Computed values

Experimentally, Pt (Fm-3m) has a volume of 15.09 Å³/atom (diffraction). When hexagonal close-packed platinum is calculated with PET-MAD-S 1.6 (machine-learned potential), the volume is 15.5 Å³/atom. We ran DFT (r2SCAN) on InAl2Sb3 in P3m1 (under an applied pressure of 1.5 GPa) and found that its volume is 30.5 Å³/atom. We ran DFT (PBEsol) on Ru3WO8 in R-3 ((0001) plane strained biaxially by +2.4%) and found that its volume is 9.8 Å³/atom. We ran DFT (PBE) on V2CN in P4/mmm (-1.6% biaxial strain in the (110) plane) and found that its volume is 8.6 Å³/atom. We ran DFT (PBEsol) on thallium calcium bromide in Pm-3m and found that its volume is 34.3 Å³/atom. We ran PET-OMAD-S (machine-learned potential) on wurtzite Si0.5Ge0.5 in P63mc (-2.4% axial strain in the [11-20] direction) and found that its volume is 20.9 Å³/atom. In experiments on CaSi2 (P-3m1), the volume is 22.25 Å³/atom (diffraction). When calcium disilicide in I4/mmm is calculated with PET-MAD-S 1.6 (machine-learned potential), the volume is 20.0 Å³/atom. When GaAsO4 (P3121) is measured, the volume is 13.61 Å³/atom (173 K, diffraction). We ran DFT (PBE) on alpha-gallium arsenate in P3121 and found that its volume is 14.7 Å³/atom. Measurements on Se (P3121) find a volume of 27.10 Å³/atom (diffraction). When selenium in P3121 is calculated with PBE+D3(BJ), the volume is 24.4 Å³/atom. We ran PET-OMat-S (machine-learned potential) on CdCoO2 in P4/mmm (remark: not the ground state) and found that its volume is 12.0 Å³/atom. When RuPtMn2 in F-43m is calculated with DFT (PBEsol) (remark: not the ground state; doubtful), the volume is 13.4 Å³/atom. When Ba2ZnTeO6 in Fm-3m (-1% biaxial strain in the (001) plane) is calculated with DFT (PBE), the volume is 14.5 Å³/atom. We ran PET-OMAD-S (machine-learned potential) on Nb2VN3 in P-6m2 (under an applied pressure of 4 GPa) and found that its volume is 9.8 Å³/atom. We ran SCAN on ordered Ga0.5Al0.5Sb in P3m1 and found that its volume is 29.0 Å³/atom. When Fe2Co5Ni in P4/mmm (-2% uniaxial strain along [001]) is calculated with DFT (PBEsol), the volume is 10.5 Å³/atom. As measured, ScAg (Pm-3m) has a volume of 19.86 Å³/atom (diffraction). When B2 ScAg in Pm-3m is calculated with DFT (LDA), the volume is 18.6 Å³/atom. When KScO2 in R-3m ((0001) plane strained biaxially by +0.8%) is calculated with DFT (PBE), the volume is 14.3 Å³/atom. When Y2O3 (Ia-3) is measured, the volume is 14.87 Å³/atom (diffraction). We ran DFT (PBEsol) on monoclinic yttrium oxide and found that its volume is 13.5 Å³/atom. We ran GFN1-xTB (tight binding) on FeB3N4 in P-6m2 (under an applied pressure of 1 GPa) and found that its volume is 9.7 Å³/atom. We ran DFT (PBEsol) on Ta4MnS8 in P63/mmc (remark: not the ground state) and found that its volume is 17.2 Å³/atom. When ordered In0.75Ga0.25P in P-43m is calculated with DFT (PBE), the volume is 25.0 Å³/atom. In the lab, Ba3Ga3Si2TaO14 (P321) shows a volume of 14.17 Å³/atom (298 K, diffraction). When Ba3Ga3Si2TaO14 in P321 is calculated with DFT (LDA), the volume is 13.8 Å³/atom. We ran r2SCAN+rVV10 on TaWS2Se2 in P3m1 and found that its volume is 20.1 Å³/atom. We ran SevenNet-0 (machine-learned potential) on Pb3ZrPtO7 in I4mm and found that its volume is 15.2 Å³/atom. We ran DFT (LDA) on W4SeTe7 in P3m1 and found that its volume is 23.3 Å³/atom. In the lab, Ni2CuSn (Fm-3m) at ambient pressure shows a volume of 13.05 Å³/atom (diffraction). We ran DFT (r2SCAN) on Ni2CuSn in Amm2 (under an applied pressure of 6 GPa) and found that its volume is 12.5 Å³/atom. We ran PET-MAD-S 1.6 (machine-learned potential) on TaNb2C3 in Immm and found that its volume is 11.3 Å³/atom. When ZrTiVSi3 in Amm2 is calculated with DFT (PBEsol), the volume is 15.1 Å³/atom. In experiments on ScN (Fm-3m), the volume is 10.94 Å³/atom (diffraction). When layered hexagonal scandium nitride is calculated with DFT (r2SCAN), the volume is 13.4 Å³/atom. In experiments on unstrained NiTiO3 (R-3), the volume is 10.08 Å³/atom (diffraction). We ran PET-OMat-S (machine-learned potential) on ilmenite nickel titanate ((0001) plane strained biaxially by -2.4%) and found that its volume is 10.1 Å³/atom. We ran DFT (PBE) on TiZr2 in P63/mmc and found that its volume is 21.8 Å³/atom. We ran PET-OMAD-S (machine-learned potential) on W3GeSi5 in Cm (-1.5% axial strain in the [010] direction) and found that its volume is 13.5 Å³/atom.